Simulation summary

Task: estimate the revTPSS result for Mg3Al2Si3O12 (No. 230) (remark: without LO-TO splitting).
Answer: ω_max(Γ) 1045 cm^-1

Task: estimate the revPBE result for perovskite YTiO3 (No. 62) (remark: without LO-TO splitting).
Answer: ω_max(Γ) 492 cm^-1
In experiments on YTiO3 (Pnma), the highest zone-centre phonon is 650 cm⁻¹ (single crystal, 80 K, polarized Raman scattering).